Simulation summary

[PBEsol] baddeleyite-type TaNO, -4.5% (001) biaxial strain: calculated band gap = 1.3 eV [observed: unstrained TaNO (P21/c): band gap = 2.5 eV]
[B3LYP] indium antimonide-I (remark: doubtful: the run may have ended in a false, metastable or unconverged electronic or spin state): calculated band gap = 0.0 eV [observed: band gap = 0.18 eV (cubic, 300 K)]
[PBE+SOC] InGaPSb (space group R3m): calculated band gap = 0.0 eV
[LDA] NiPtF6 (space group R-3), +1.5% biaxial strain in the (0001) plane: calculated band gap = 0.7 eV
[HSE06] Mo2SSe3, 2D sheet: calculated band gap = 1.9 eV
[LDA] Nb4Pb4C5Ge3 (space group P3m1): calculated band gap = 0.0 eV
[PBEsol+D3(BJ)] w-aluminum nitride: calculated band gap = 4.0 eV [observed: band gap = 6.2 eV (wurtzite, 298 K)]
[PBE+D3(BJ)] Mo3ReS8 (space group P-6m2), +2.4% (0001) biaxial strain: calculated band gap = 0.0 eV
[PBE0@PBE] MgZnO2 (space group P3m1), -2% (0001) biaxial strain: calculated band gap = 4.1 eV [observed: MgZnO2 (alloy, P63mc): band gap = 4.5 eV (film)]
[PBE] ScInAl2O6 (space group P-3m1): calculated band gap = 2.8 eV
[HSE06@PBE] gallium(II) sulfide (space group P-6m2), constrained to the GaSe lattice: calculated band gap = 1.6 eV [observed: unstrained GaS (β): band gap = 2.5 eV (indirect)]
[PBE+D3(BJ)] Al2B3N5 (space group C2), +3% equibiaxial strain in (001), other strain components zero: calculated band gap = 3.3 eV